DFT (PBE) predicts that Ni4GeSi [P-6m2] (at 9 GPa) has an electronic density of states near the Fermi level (within about 0.2 eV) of 0.574 states/eV per atom.

DFT (PBEsol) gives Ta4Ru2C3N3 [P-62m, hexagonal] an atomic volume of 10.5 Å³ per atom.

SevenNet-l3i5 (machine-learned potential) gives L10 PtZn (remark: without LO-TO splitting) a top zone-centre optical mode of 184 cm-1.

DFT (PBEsol) predicts that NbPO5 [C2/c] has a calculated energy gap of 2.96 eV.

DFT-LDA predicts that KNaH4N2 [Pm, monoclinic] (pressure: 1.5 GPa) (remark: doubtful) has a m_h* (harmonic average over directions) of 1.052 m0.

DFT (PBEsol) gives KCuMnS2 [I-4m2, tetragonal] an atomic volume of 19.8 Å³ per atom.

DFT-LDA predicts that omega-phase Ti ((11-20) in-plane biaxial strain of -1.6%) has a strain along the (11-20) plane normal of 1.398 %.

r2SCAN meta-GGA predicts that TiGeSi2O8 [Imm2, orthorhombic] has an atomic volume of 8.9 Å³ per atom.

DFT (PBEsol) gives VTiSi4 [Amm2] an electronic density of states near the Fermi level (within about 0.2 eV) of 0.514 states/eV per atom.

r2SCAN meta-GGA predicts that a two-dimensional crystal of C (+1.5% in-plane uniaxial strain perpendicular to the shortest lattice vector) has an electron affinity χ of 4.32 eV.

DFT (PBE) gives CaGa2 [I41/amd, tetragonal] (remark: doubtful: it includes the strain energy of another functional's geometry) an E_form of -0.44 eV atom⁻¹. Experiment gives CaGa2 (P63/mmc) a formation enthalpy of -116 kJ/mol (give or take 0.05, at 298 K, by liquid-gallium solution calorimetry).

PET-MAD-S 1.6+D3(BJ) (machine-learned potential) predicts that Li5NCl2 [R-3m, rhombohedral] (pressure: 6 GPa) (remark: without LO-TO splitting) has a top zone-centre optical mode of 787 cm-1.